{"formula": "YPtGa", "sg": "P-62m", "xc": "DFT-r2SCAN", "calculated energy band gap [eV]": 0.00}
{"formula": "orthorhombic strontium titanate", "sg": "Amm2, No. 38", "xc": "GW (G0W0@PBE)", "calculated energy band gap [eV]": 3.42, "observed": "SrTiO3 (perovskite): band gap 3.2 eV (indirect, approximate)"}
{"formula": "NaGaSeTe", "sg": "R3m", "xc": "rev-vdW-DF2", "calculated energy band gap [eV]": 0.00}
{"formula": "monoclinic ordered GaAs0.75P0.25", "sg": "Cm, No. 8", "case": "-1% (001) biaxial strain", "xc": "HSE06@PBE", "calculated energy band gap [eV]": 1.50, "observed": "GaAs0.75P0.25 (alloy, F-43m): band gap 1.72 eV (film, photoluminescence)"}
{"formula": "HfTiNb2N4", "sg": "Pmm2", "case": "+1.5% biaxial strain in the (001) plane", "xc": "AM05", "calculated energy band gap [eV]": 0.00}
{"formula": "tetragonal ordered Sc0.5Ga0.5N", "sg": "P4/mmm, No. 123", "case": "ε_[110] = +0.8%, uniaxial", "xc": "DFT-r2SCAN", "calculated energy band gap [eV]": 0.00}
{"formula": "YInGa4N6", "sg": "Cm", "xc": "WC", "calculated energy band gap [eV]": 1.28}
{"formula": "GeSi2N4", "sg": "Pm", "case": "+3% uniaxial strain along [100]", "xc": "HSE06@PBE", "calculated energy band gap [eV]": 5.08}
{"formula": "trigonal Cd5ZnTe6", "sg": "P3m1, No. 156", "case": "+2.25% (11-20) biaxial strain, out-of-plane dimension fixed", "xc": "DFT (LDA)", "calculated energy band gap [eV]": 0.44}
{"formula": "trigonal Ge5Si2C", "sg": "P3m1, No. 156", "case": "+1% (0001) biaxial strain", "xc": "GFN1-xTB (tight binding)", "calculated energy band gap [eV]": 0.00}
{"formula": "rhombohedral PtNi3Pb4", "sg": "R3m, No. 160", "xc": "DFT-r2SCAN", "calculated energy band gap [eV]": 0.00}
{"formula": "monoclinic ordered Mg0.5Zn0.5WO4", "sg": "P2, No. 3", "case": "+3% (001) biaxial strain, out-of-plane dimension fixed", "xc": "DFT-PBE", "calculated energy band gap [eV]": 3.04}
{"formula": "hexagonal boron nitride", "xc": "r2SCANh", "calculated energy band gap [eV]": 4.87, "observed": "band gap 5.8 eV (hexagonal (h-BN), reflection)"}
{"formula": "tetragonal lithium scandate", "sg": "P41212, No. 92", "xc": "DFT-HSE06", "calculated energy band gap [eV]": 5.91}
{"formula": "1T-platinum diselenide", "case": "shear strain of +1.5% between the [1-100] and [0001] directions", "xc": "r2SCAN+rVV10", "calculated energy band gap [eV]": 0.00, "observed": "PtSe2 (1T, P-3m1): band gap 0.62 eV (film, bilayer, scanning tunneling spectroscopy)"}
{"formula": "rhombohedral antimony telluride", "sg": "R-3m, No. 166", "case": "at 4.5 GPa", "xc": "PBE+D3(BJ)", "calculated energy band gap [eV]": 0.00, "observed": "Sb2Te3 (tetradymite, R-3m) at ambient pressure: band gap 0.3 eV (298 K)"}